Simulation summary

CoRuSi2 [P2_1] by r²SCAN -> bulk modulus B0 221 GPa
Fe2Ni3Zn [Cmmm] by r²SCAN -> bulk modulus B0 176 GPa
FePO4 [Cmcm] by r2SCAN+U -> bulk modulus B0 111 GPa [experiment: bulk modulus 104 GPa (high-pressure neutron powder diffraction)]
VPdSi [Pnma] by r²SCAN -> bulk modulus B0 160 GPa
Mn4GaGe [P-6m2] by r²SCAN -> bulk modulus B0 88 GPa
Ni3S4 [Fd-3m] by r²SCAN -> bulk modulus B0 102 GPa
Mn5Co2Al [Pmn2_1] by r²SCAN -> bulk modulus B0 106 GPa
MnZr2Se4 [C2/m] by r²SCAN -> bulk modulus B0 63 GPa